Simulation summary

Within r²SCAN, YScSb₂ (R3̄m) is found to have a formation energy per atom of -1.26 eV/atom.
LiY₂Ag (P4/mmm) was studied in GGA-PBEsol, where its D(E) averaged from about 0.2 eV below to about 0.2 eV above E_F equals 0.886 states/eV per atom, its average v_F equals 3.299 10⁵ m/s, its G_Hill equals 25.71 GPa, its E_VRH equals 65.12 GPa, its stiffness matrix element C11 equals 74.42 GPa and its stiffness matrix element C12 equals 39.61 GPa.
Within SCAN, vacancy-ordered double perovskite Cs2PtBr6 (Fm-3m) is found to have a computed band gap E_g of 1.66 eV. Measurements on it find an optical gap of 1.88 eV (powder).
CsK₂RhCl₆ (R3̄) (at a pressure of 6 GPa) was studied in N12-SX, where its computed smallest valence-to-conduction band gap at the same k-point equals 3.775 eV.
Within r²SCAN+rVV10, SrHfPtAs₂ (I4̄m2) is found to have a computed band gap E_g of 0.00 eV.
CaPtSi (P4/nmm) was studied in GGA-PBEsol, where its bulk modulus equals 74 GPa.
Mg₄PdAl (I422) was studied in r²SCAN, where its lattice constant a equals 6.725 Å, its cell length c equals 5.185 Å, its crystal density equals 3.266 g cm⁻³ and its mean distance to the closest neighbouring atom equals 2.754 Å.
Within r²SCAN, Al4PAs2Sb (I-4) is found to have a volume per atom of 23.8 Å3/atom.
Within LDA, BaSrMgAs₂ (Cmc2₁) is found to have a formation energy per atom of -1.22 eV/atom.
Within r²SCAN, Hf₄CN (I4̄m2) is found to have a formation energy per atom of -1.04 eV/atom.
PdSb2 (Pnnm) was studied in PBEsol+DMFT, where its largest screened d-shell local moment in the paramagnetic phase equals 0.012 μB, its max. d-shell μ_inst equals 0.774 μB and its quasiparticle mass renormalisation equals 1.009.
ordered AlAs₀.₅Sb₀.₅ (Pmn2₁) was studied in PET-MAD-S 1.6 (machine-learned potential), where its θ_D from elastic constants equals 322.4 K.
Ti₂Pt₂SnSi (R3m) was studied in r²SCAN, where its crystal density equals 9.551 g cm⁻³, its mean distance to the closest neighbouring atom equals 2.541 Å, its lattice constant a equals 4.254 Å, its cell length c equals 21.06 Å and its Sn-site bond length averaged over the 4 nearest neighbours equals 2.672 Å.
CsTlO₂ (R3̄m) was studied in r²SCAN, where its ⟨ε_∞⟩ equals 5.116 and its direction-averaged n(0) equals 2.262.
NbV₃O₁₀ (Pm) was studied in r²SCAN+D3(BJ)-ATM (remark: doubtful: the cell and its end members may not have kept one structure), where its mixing energy relative to V₂O₅ and Nb₂O₅ in the P21/m structure equals 14.91 meV atom⁻¹.
In₃Al₂As₂P₃ (Imm2) was studied in r²SCAN+D3(BJ), where its volume per atom equals 24.2 Å3/atom.
Within HSE06, chalcopyrite-type CuPN₂ (under biaxial strain of -0.8% in the (110) plane) is found to have a computed band gap E_g of 3.26 eV.
Within GGA-PBEsol, PtCoO2 (R-3m) (+1.5% biaxial strain in the (10-10) plane) (remark: doubtful: the average over energy may be far from the value at the Fermi level itself, and can even change the other way) is found to have a D(E) averaged from about 0.2 eV below to about 0.2 eV above E_F of 0.216 states/eV per atom.
PtNi (R-3m) (+0.5% biaxial strain in the (11-20) plane) was studied in r²SCAN, where its net magnetization equals 0.57 μB per atom. Experiment gives unstrained PtNi (disordered, Fm-3m) a saturation moment per atom of 0.25 μB (disordered, vibrating sample magnetometer).
Within r²SCAN+D3(BJ), Sn3Se4Te2 (P3m1) (at 3 GPa) is found to have a D(E) averaged from about 0.2 eV below to about 0.2 eV above E_F of 0.161 states/eV per atom.
Zr6CN5 (P-3m1) was studied in GGA-PBEsol, where its stiffness matrix element C33 equals 438.0 GPa, its stiffness matrix element C44 equals 198.5 GPa, its polycrystalline Poisson's ratio ν (Hill average) equals 0.241, its longitudinal sound speed in the polycrystalline material equals 8.142 km s⁻¹, its isotropic aggregate V_S equals 4.757 km s⁻¹ and its θ_D from elastic constants equals 686.9 K.
Within PET-OMat-S (machine-learned potential), MgCdGe₂As₄ (I4̄) is found to have a lowest zone-center optical phonon frequency (negative if imaginary) of 50.95 cm⁻¹.
Within GGA-PBEsol, YPt₂Al (R3̄m) is found to have a (ρλ)_avg over directions of 10.47 10⁻¹⁶ Ω m², a ρ_0λ within the basal plane of 8.982 10⁻¹⁶ Ω m², a polycrystalline Poisson's ratio ν (Hill average) of 0.335, a longitudinal sound speed in the polycrystalline material of 3.943 km s⁻¹, an isotropic aggregate V_S of 1.965 km s⁻¹ and a θ_D from elastic constants of 247.8 K.
LiCdSBr (P3m1) was studied in HSE06, where its computed smallest valence-to-conduction band gap at the same k-point equals 2.742 eV.
wurtzite cadmium oxide was studied in r²SCAN, where its volume per atom equals 16.2 Å3/atom. In the lab, CdO (Fm-3m) shows a volume of 12.94 Å³/atom (diffraction).
Within r²SCAN+rVV10, ordered TiS₀.₂₅Se₁.₇₅ (P3m1) is found to have a formation energy per atom of -1.35 eV/atom.
hafnium germanate (Cmmm) (under biaxial strain of +2% in the (001) plane) was studied in WC, where its computed smallest valence-to-conduction band gap at the same k-point equals 1.543 eV.
PbSn2ZnSe3S (Cm) was studied in r²SCAN+rVV10+SOC, where its mixing energy relative to PbSn₂ZnS₄ and PbSn₂ZnSe₄ in the Cm structure equals 7.470 meV atom⁻¹.
AuAlSe2 (C2/m) was studied in HSEsol, where its computed band gap E_g equals 1.80 eV.
Cs₃LaLu₂S₆ (Cm) was studied in r²SCAN, where its lowest zone-center optical phonon frequency (negative if imaginary) equals 52.47 cm⁻¹, its ⟨ε_∞⟩ equals 4.600 and its direction-averaged n(0) equals 2.145.
Within SevenNet-0 (machine-learned potential), V₅Si (R3̄m) (in the Ti₅Si lattice) (remark: doubtful: a control may not isolate what it is meant to, or may not be quite as described; without LO-TO splitting) is found to have an ω_max(Γ) of 239 cm⁻¹.
Si₅C₃Ge₂ (I4̄m2) (under biaxial strain of -0.8% in the (001) plane) was studied in GFN1-xTB (tight binding) (remark: doubtful: the gap is so narrow that the bands may be crossed or inverted), where its computed smallest valence-to-conduction band gap at the same k-point equals 0.354 eV.